Compound	Symmetry	System	Theory	Remark	Result	observed
ScAuO2	P63/mmc, #194	under biaxial strain of -1% in the (0001) plane	DFT (LDA)	-	calculated E_g^dir 1.821 eV	-
AlB2-type WB2	-	-	HISS	-	calculated VBM–CBM gap 0.00 eV	WB2 (P63/mmc): band gap = 0 eV (metallic, no gap)
Na2AgAsS4	I-4, #82	-	DFT-HSE06	-	cell volume per atom 23.5 A^3/atom	-
PtNi3Ge2Si2	Amm2, #38	-	HISS+SOC	-	calculated VBM–CBM gap 0.00 eV	-
Sc3InAl2N6	P3m1, #156	-	DFT-r2SCAN	-	directional harmonic mean hole mass ⟨1/m_h*⟩⁻¹ 0.662 m₀	-
AuAlSe2	I-42d, #122	-	r²SCAN+D3(BJ)-ATM	-	calculated VBM–CBM gap 0.66 eV	-
TiPtSSe3	Pm	-	rVV10	-	density of states within about 0.2 eV of the Fermi energy 0.103 states/eV per atom	-
Hf3CN2	P-62m	-	DFT-PBEsol	-	ΔH_f -1.07 eV atom⁻¹	-
Co3Ag2Cu	C2/m, #12	-	DFT-PBEsol	-	polycrystalline longitudinal elastic wave velocity v_l 4.971 km s⁻¹; isotropic aggregate V_S 2.494 km s⁻¹; Debye temperature from elastic wave velocities 355.8 K	-
Zn2GeSiN4	Pm, #6	-	PET-OMAD-S (machine-learned potential)	without LO-TO splitting	highest optical phonon frequency at Γ 964 cm^-1	-
NiAs-type MgTe	P63/mmc, #194	+4.5% [1-100]/[11-20] shear strain	DFT-r2SCAN	-	lowest zone-center optical phonon frequency (negative if imaginary) 91.65 cm^-1; orientationally averaged electronic relative permittivity ε_r,∞ 7.594; polarization-averaged long-wavelength refractive index 2.756	-
Cu2HgGeSe2Te2	Fmm2, #42	-	DFT-PBEsol	-	lowest zone-center optical phonon frequency (negative if imaginary) 30.88 cm^-1; orientation-averaged phonon thermal conductivity at room temperature 1.859 W/(m K); average κ_L at room temperature (isotopically pure) 1.875 W/(m K)	-